YAgS2 (space group P2/m) was studied in SevenNet-0 (machine-learned potential), where its bulk modulus B_0 equals 49 GPa.
Within DFT-r2SCAN, the (001) surface of Ta2WMo8 (space group C2/m) (6.8 Å film) is found to have an electron work function of 3.70 eV.
Within DFT-HSE06, the (010) surface of ScIn2N3 (space group Immm) (9.3 Å film) is found to have a surface energy γ of 0.94 J/m^2.
Within DFT-PBEsol, Ce5Si3 (space group I4/mcm) is found to have a lattice constant a of 7.637 angstrom and a cell parameter along the c axis of 12.57 angstrom. In experiments on Ce5Si3 (I4/mcm), a = 7.89, c = 13.77 Å.
a Ta2NbWC3(11-20) slab (space group R3m) (film thickness 4.6 Å) was studied in DFT-r2SCAN, where its electron work function equals 3.98 eV.
Within rVV10, a sheet of MnAs2F12 (space group P-1) (2 ML) is found to have an electron affinity χ of 6.55 eV.
Within HISS, a sheet of MnCoO4 (space group C2/m) (2 ML) (remark: doubtful: this k-mesh is coarse for a metal) is found to have an ionization potential (IP) of 10.17 eV.
Within TASK, La2Pd5Ge2 (space group P4/mmm) is found to have a DOS within ~0.4 eV of E_F of 0.419 states/eV per atom.
InSiTe3 (space group P-31m) was studied in HSE06+D3(BJ), where its computed widest gap in the density of states around E_F equals 0.776 eV and its computed energy separation between the highest filled and lowest empty states equals 0.776 eV.
B1 CaO was studied in HSEsol, where its computed widest gap in the density of states around E_F equals 5.216 eV and its computed energy separation between the highest filled and lowest empty states equals 5.216 eV. Measurements on it find a band gap of 7.0 eV.
Sb2SeTe2 (space group P-1) was studied in MGGAC, where its electron band mass equals 0.18 m_e.
Within DFT-PBEsol, neutral antisite zinc on the zirconium sublattice (Zn_Zr) in ZrAuZn4 (space group P6/mmm) (calculated in a cell of 36 atoms) is found to have a DOS within ~0.4 eV of E_F of 0.350 states/eV per atom.
WCoRh7 (space group Fmm2) was studied in DFT-r2SCAN, where its DOS within ~0.4 eV of E_F equals 0.975 states/eV per atom, its spin polarization near the Fermi level equals 0.69 % and its largest atomic spin magnetic moment equals 1.853 μB.
Within DFT-HSE06, AgZn2MnS4 (space group I-42m) is found to have a DOS within ~0.4 eV of E_F of 0.228 states/eV per atom, a spin polarization near the Fermi level of 98.13 % and a largest atomic spin magnetic moment of 4.271 μB.
The (010) surface of YSc5S6 (space group C2/m) (11.0 Å film) was studied in r²SCAN+SOC (remark: doubtful), where its DOS within ~0.2 eV of E_F equals 0.424 states/eV per atom.
A sheet of Cu2MoSe4 (space group I-42m) (4 ML) was studied in rVV10, where its electron affinity χ equals 4.48 eV.